Calculated properties

PSc [P63/mmc, hexagonal], starting from the wurtzite structure | PET-OMAD-S (machine-learned potential) | enthalpy of formation -1.3 eV per atom [observed: PSc (Fm-3m): formation enthalpy -343 kJ/mol (298 K, Knudsen effusion at 1767-2209 K)]
Ni2Si3V [Ibam, orthorhombic] | SevenNet-l3i5 (machine-learned potential) | enthalpy of formation -0.3 eV per atom
AlInPSb [P3m1, trigonal] | r²SCAN | enthalpy of formation -0.3 eV per atom
Co6HfSi6TaTi [Fmm2, orthorhombic] | TM (remark: doubtful: it includes the strain energy of another functional's geometry) | enthalpy of formation -0.7 eV per atom
Al2GeMgO6 [R3, rhombohedral] | MACE-MPA-0 (machine-learned potential) | enthalpy of formation -2.7 eV per atom
Ga6Zr [Fm-3m, cubic] | PET-MAD-S 1.6 (machine-learned potential) | enthalpy of formation -0.3 eV per atom
Ca2MgS3 [P-3m1] | GGA-PBEsol | enthalpy of formation -2.0 eV per atom
La3LuO9Y2 [P3m1, trigonal] | HSE | enthalpy of formation -3.6 eV per atom